LDA (VWN) run on HfWC [P31m] finished: mean density of states in a window of roughly ±0.4 eV centred on E_F = 0.490 states/eV per atom
PBEsol run on BaAl3GaO7 [P63] finished: direction-averaged optical dielectric constant = 3.393, orientationally averaged refractive index in the long-wavelength limit = 1.842, birefringence (n_e − n_o) = 0.025
PBEsol run on cobaltous oxide(10-10) surface [P6₃mc], film thickness 4.7 Å (remark: not the ground state) finished: electron work function = 5.38 eV [experiment: CoO (Fm-3m): work function 4.6 eV (photoemission spectroscopy)]
PBEsol run on Sc₄Pt₂AgCu [R-3m], neutral Cu vacancy (V_Cu), 32 atoms per supercell, pure elements as reference finished: ΔE_f = 0.64 eV
PBEsol run on W₅Mo₂C₇ [P-6m2] finished: formation energy from the elements = -0.23 eV per atom
PBEsol run on W₆Ag(11-20) surface [R-3], film thickness 11.9 Å finished: γ_surf = 4.13 J/m²
r2SCAN run on ZrTiMoCu [F-43m], Cr substituting for Ti, 1 in 8 finished: lattice parameter a = 6.396 Å, average of the 8 shortest interatomic distances from the doping site = 2.762 Å, volumetric strain based on volume per atom = -0.407 %
r2SCAN run on Zr₁₀IrSb₅ [C2] finished: lattice parameter a = 12.48 Å, length of lattice vector b = 11.15 Å, unit-cell parameter c = 5.603 Å
HSEsol run on CoNi₂Ga₃ [P4/mmm] finished: calculated VBM–CBM gap = 0.00 eV
optB88-vdW run on Hg6SSe2Te3 [P1], Sb substituting for Te (site 1 of 3), 1 in 9 (remark: doubtful: it includes the strain energy of another functional's geometry) finished: substitution energy = 0.85 eV
HSEsol run on palladium(IV) fluoride [I4₁md] finished: cell volume per atom = 12.5 A^3/atom [experiment: PdF4 (Fdd2): volume 12.57 Å³/atom (diffraction)]
vdW-DF2 run on Ru₅Ni₂(11-20) surface [R-3m], film thickness 6.6 Å (remark: doubtful: it includes the strain energy of another functional's geometry) finished: γ_surf = 1.92 J/m²